First-principles data

At the PET-OMat-S (machine-learned potential) level, Zn$_2$BeNiS$_4$ (space group I$\bar{4}$2m, no. 121) shows a volume of 18.0 Å³ per atom.
According to r²SCAN, M-Nb$_2$O$_5$ (-2% uniaxial strain along [110]) has a volume of 14.0 Å³ per atom. As measured, unstrained Nb2O5 (I4/mmm) has a volume of 14.29 Å³/atom (diffraction).